DFT results

LaAuIn3 (I4mm, No. 107) | DFT (r2SCAN) | lattice constant a: 4.585 Å | lattice constant c: 12.12 Å | density: 8.869 g/cm³ | mean distance to the nearest neighbour: 2.861 Å | mean distance from Au to its 5 nearest neighbours: 2.748 Å
Cs4Cd4P2BiSb (P4mm), 2 + 2 superlattice | DFT (r2SCAN) (remark: doubtful: the k-mesh, or the interpolation on it, may be too coarse) | lattice constant a: 4.799 Å | lattice constant c: 35.32 Å
vanadium diselenide (P-3m1, No. 164) | rev-vdW-DF2 (remark: not the ground state; doubtful) | lattice constant a: 3.321 Å | lattice constant c: 6.159 Å | density: 5.896 g/cm³ | mean distance to the nearest neighbour: 2.481 Å | mean distance from Se to its 3 nearest neighbours: 2.481 Å [expt.: a = 3.35, c = 6.1 Å (1T)]
IrNi4 (I4/m, No. 87) | DFT (PBEsol) | lattice constant a: 5.609 Å | lattice constant c: 3.538 Å | density: 12.74 g/cm³ | mean distance to the nearest neighbour: 2.500 Å | mean distance from Ni to its 12 nearest neighbours: 2.506 Å
α-VIr | DFT (r2SCAN) | lattice constant a: 5.743 Å | lattice constant b: 6.728 Å | lattice constant c: 2.810 Å | density: 14.87 g/cm³ | mean distance to the nearest neighbour: 2.484 Å | mean distance from Ir to its 13 nearest neighbours: 2.731 Å [expt.: a = 5.791, b = 6.756, c = 2.796 Å (diffraction, on the paper's own axes)]
TiNbNi2Cu2 (P-3m1, No. 164) | DFT (r2SCAN) | lattice constant a: 4.166 Å | lattice constant c: 5.148 Å | density: 8.269 g/cm³ | mean distance to the nearest neighbour: 2.466 Å | mean distance from Ni to its 11 nearest neighbours: 2.614 Å
SrNi2Ge (Pmmn, No. 59) | DFT (r2SCAN) | lattice constant a: 4.087 Å | lattice constant b: 6.599 Å | lattice constant c: 5.654 Å | density: 6.046 g/cm³ | mean distance to the nearest neighbour: 2.534 Å | mean distance from Ge to its 6 nearest neighbours: 2.386 Å
GaAlSeS (P3m1, No. 156) | HSE06+D3 | lattice constant a: 3.668 Å | lattice constant c: 8.112 Å | density: 3.649 g/cm³ | mean distance to the nearest neighbour: 2.384 Å | mean distance from Al to its 4 nearest neighbours: 2.370 Å
Ba4GeP (P4/mmm, No. 123) | DFT (r2SCAN) | lattice constant a: 5.558 Å | lattice constant c: 7.837 Å | density: 4.478 g/cm³ | mean distance to the nearest neighbour: 3.381 Å | mean distance from Ge to its 8 nearest neighbours: 3.431 Å
Mg2CoZn3 (R-3m, No. 166) | DFT (PBEsol) | lattice constant a: 5.008 Å | lattice constant c: 12.18 Å | density: 5.721 g/cm³ | mean distance to the nearest neighbour: 2.615 Å | mean distance from Zn to its 6 nearest neighbours: 2.500 Å
hcp Ru (P63/mmc) | DFT (r2SCAN) | lattice constant a: 2.705 Å | lattice constant c: 4.257 Å | density: 12.44 g/cm³ | mean distance to the nearest neighbour: 2.640 Å | mean distance from Ru to its 12 nearest neighbours: 2.673 Å [expt.: a = 2.704, c = 4.282 Å (hcp, 298 K), density 12.3 g/cm³ (hcp, 300 K)]
InGaSSe2, sheet, two layers, parallel, Se over Se | r²SCAN+D3(BJ) | lattice constant a: 3.874 Å | mean distance to the nearest neighbour: 2.427 Å | height between the outermost atoms: 16.43 Å | spacing of the two layers' centres: 10.17 Å
2H-copper aluminum oxide | hybrid DFT (HSE06) | lattice constant a: 2.855 Å | lattice constant c: 11.29 Å | density: 5.108 g/cm³ | mean distance to the nearest neighbour: 1.873 Å | mean distance from Al to its 6 nearest neighbours: 1.908 Å [expt.: a = 2.863, c = 11.314 Å; CuAlO2 (rhombohedral, R-3m): density 5.104 g/cm³ (X-ray)]
delafossite silver aluminate (R-3m, No. 166) | hybrid DFT (HSE06) | lattice constant a: 2.888 Å | lattice constant c: 18.33 Å | density: 6.279 g/cm³ | mean distance to the nearest neighbour: 1.966 Å | mean distance from Al to its 6 nearest neighbours: 1.920 Å [expt.: a = 2.887, c = 18.316 Å (3-layer polytype, powder XRD)]
Sc2NAs (R-3m) | DFT (r2SCAN) | lattice constant a: 3.446 Å | lattice constant c: 18.07 Å | density: 4.796 g/cm³ | mean distance to the nearest neighbour: 2.422 Å | mean distance from Sc to its 3 nearest neighbours: 2.339 Å
VCo3 (Pm-3m, No. 221) | DFT (r2SCAN) | lattice constant a: 3.477 Å | density: 8.996 g/cm³ | mean distance to the nearest neighbour: 2.459 Å | mean distance from Co to its 12 nearest neighbours: 2.459 Å [expt.: a = 3.562 Å (polycrystal, X-ray diffraction)]